Computed values

Hf3 Nb2 Si3 in P6_3/mcm, #193; r²SCAN; total magnetic moment per atom 0.00 μ_B/atom
rock-salt TlCl in Fm-3m, #225; r²SCAN+rVV10; fraction of thallium s states at the valence band edge 38 %
Cd1 H2 O2 in Pmn2_1, #31; r²SCAN+D4, harmonic; lowest optical phonon frequency ω_opt(Γ) in r2SCAN (< 0 if imaginary) 48 cm⁻¹; highest optical phonon frequency at the Gamma point calculated with r2SCAN without LO/TO splitting 3711 cm⁻¹; lowest wavenumber of the cell-doubling phonons calculated with r2SCAN (negative if imaginary) 31 cm⁻¹; r2SCAN most negative phonon frequency (0 if no imaginary modes) 0 cm⁻¹; highest phonon frequency calculated with r2SCAN 3711 cm⁻¹; r²SCAN mean phonon frequency 834 cm⁻¹; vs expt.: Cd1 H2 O2 (P-3m1): highest zone-centre phonon 3607 cm⁻¹ (powder, infrared absorption)
As1 O4 Sb1 in C2/c, #15; r²SCAN+D4; formation energy -1.32 eV atom⁻¹
Cd1 K1 P1 in P4/nmm, #129; r²SCAN; density 3.91 g/cm³; E_compound − E_competing phases -92 meV atom⁻¹; E_coh per atom 2.25 eV atom⁻¹
Cu1 Fe3 O12 Ti4 in Im-3, #204; r²SCAN+U; formation energy -2.40 eV atom⁻¹
Cu3 Ti2 Zr2 in P6/mmm, #191; GGA-PBEsol; density 7.21 g/cm³; total density of states (TDOS) at E_F 1.15 per eV per atom
arsenopyrite-type OsAsS; r²SCAN; mean atomic volume 16.6 Å³ per atom
HAsOBr2 in P-1; r²SCAN+D4; mean atomic volume 23.6 Å³ per atom
Mn2MoF7 in C2; r²SCAN; highest magnetic moment on any atom 4.22 μB; volume magnetization μ_0M 0.00 T; energetic preference for ferromagnetism over the lowest-lying alternative ordering -26 meV per magnetic atom
Mn1 Rh2 in Pnma, #62; r²SCAN; density 10.53 g/cm³; E_coh per atom 4.98 eV atom⁻¹; total density of states (TDOS) at E_F 0.982 per eV per atom
HfW2O6 in P42/mnm; r²SCAN; density 10.19 g/cm³; E_compound − E_competing phases 171 meV atom⁻¹; E_coh per atom 6.87 eV atom⁻¹; total density of states (TDOS) at E_F 0.25 per eV per atom